Computed values

Crystal  Symmetry  System  experiment  Method  Remark  Result
2H delafossite copper aluminum oxide  -  -  -  DFT (PBEsol)  -  frequency of the lowest Γ-point optical mode (negative values denote imaginary frequencies) 74.58 cm⁻¹
orthorhombic Mn3Pb  Cmcm  -  -  DFT (PBEsol)  -  electronic density of states near the Fermi level (within about 0.2 eV) 1.321 states/eV per atom; spin polarisation near the Fermi level 34.83 %; Hill-averaged shear modulus G_H 60.18 GPa; VRH-averaged elastic modulus E 155.9 GPa; maximum spin magnetic moment on a single atom 1.657 μB; ν_VRH 0.295
MgCdH2O2F2  Pm  -  -  SevenNet-0 (machine-learned potential)  -  mean atomic volume 10.6 Å³ per atom
rhombohedral dimolybdenum nitride  R-3m  under 2 GPa  -  HISS  -  electronic density of states near the Fermi level (within about 0.2 eV) 0.388 states/eV per atom; mean Fermi speed 4.935 10⁵ m/s
Hf4ZnO2S  P-6m2  -  -  r2SCAN meta-GGA  -  calculated density 11.83 g/cm3; average nearest-neighbor distance ⟨d_NN⟩ 2.422 Å; unit cell dimension a 3.127 Å; cell length c 13.97 Å; average distance from the O site to its 6 nearest neighbors 2.325 Å
VWC  P31m  on the lattice of TiWC  -  r2SCAN meta-GGA  -  electronic density of states near the Fermi level (within about 0.2 eV) 0.550 states/eV per atom
AlB2-type zirconium diboride  -  -  formation enthalpy -279 kJ/mol (298 K, calorimetry)  HSE06 hybrid DFT  doubtful: it includes the strain energy of another functional's geometry  enthalpy of formation -1.11 eV per atom
Be4TeSe3  Amm2  -  -  r2SCAN meta-GGA  -  enthalpy of formation -0.73 eV per atom
MoSiC2  P3m1  -  -  vdW-DF-C09  -  electronic density of states near the Fermi level (within about 0.2 eV) 0.425 states/eV per atom
rhombohedral strontium hafnate  R-3  (0001) biaxial strain, ε = -1%  -  r2SCAN meta-GGA  -  perpendicular strain ε_⊥ along the (0001) normal 0.904 %
orthorhombic AgInSeTe  I212121  -  -  r2SCAN meta-GGA  -  enthalpy of formation -0.44 eV per atom
Cu3Au-type HfIr3  -  under 2 GPa  -  HSE12  -  computed band gap 0.00 eV
cubic KSrP  F-43m  -  -  SevenNet-l3i5 (machine-learned potential)  -  frequency of the lowest Γ-point optical mode (negative values denote imaginary frequencies) 119.3 cm⁻¹
rhombohedral Ga4Al3P4As3  R3m  -  -  DFT (PBEsol)  -  mean atomic volume 21.3 Å³ per atom
C2Cl4S2  P21/c  -  -  GW (G0W0@PBEsol)  -  computed smallest valence-to-conduction band gap at the same k-point 5.020 eV
cubic RbKNaSb  F-43m  -  -  DFT-LDA  without LO-TO splitting  highest Γ-point phonon frequency 134 cm⁻¹
monoclinic InMoO4F  C2/m  under 1.5 GPa  -  DFT (PBEsol)  without LO-TO splitting  highest Γ-point phonon frequency 984 cm⁻¹
orthorhombic Y2S2Te  Immm  -  -  DFT (PBEsol)  -  enthalpy of formation -1.89 eV per atom
rhombohedral ZnIn4N4S  R3m  (0001) biaxial strain, ε = +2%  -  HSE06 hybrid DFT  -  computed band gap 0.42 eV
tetragonal Ta2NbMo2Rh  I4/mmm  -  -  PET-MAD-S 1.6 (machine-learned potential)  -  bulk modulus 193 GPa
Y3PdCd2  P4/mmm  -  -  HSE06 hybrid DFT  -  C33 85.40 GPa; C44 35.32 GPa; ν_VRH 0.296; longitudinal wave velocity of the polycrystalline aggregate 4.015 km s⁻¹; S-wave velocity of the polycrystalline material 2.162 km s⁻¹; θ_D from the mean sound velocity 246.7 K
In4Co  I4/m  on the lattice of Mg4Co  -  HSE06 hybrid DFT  -  computed band gap 0.00 eV
rhombohedral Ta6Nb  R-3  -  -  BEEF-vdW  -  mean atomic volume 18.3 Å³ per atom
trigonal Ru2Ni  P-3m1  (0001) biaxial strain, ε = +2.4%  -  r2SCAN meta-GGA  -  perpendicular strain ε_⊥ along the (0001) normal -1.220 %
SrMgAu2Si2  P-3m1  -  -  PET-OMAD-S (machine-learned potential)  -  bulk modulus 76 GPa
rhombohedral YScAl2N4  R3m  -2.4% biaxial (10-10) strain at constant perpendicular cell length  -  DFT-LDA  doubtful: the gap is so narrow that the bands may be crossed or inverted  computed band gap 0.02 eV
hexagonal AsSeCl  P63mc  -  -  GAM  doubtful  direction-averaged optical dielectric constant 9.501; n_avg (long-wavelength limit, mean over directions) 3.082
tetragonal Cs5AgO2Te  P4/mmm  -  -  DFT (PBEsol)  -  enthalpy of formation -1.01 eV per atom
orthorhombic Cu2TeS  Cmc21  -  -  AM05  -  enthalpy of formation 0.08 eV per atom
trigonal Al3N2P  P31m  fixed Ga3N2P cell  -  r2SCAN meta-GGA  -  average nearest-neighbor distance ⟨d_NN⟩ 2.005 Å; average Al-site bond length (first coordination sphere) 2.039 Å
orthorhombic Pb3CdTe4  Pmmm  -  -  GFN1-xTB (tight binding)  -  frequency of the lowest Γ-point optical mode (negative values denote imaginary frequencies) 26.65 cm⁻¹
hexagonal Pt3Ag  P-6m2  -  -  DFT (PBEsol)  -  resistivity ρ at 300 K 10.6 μΩ cm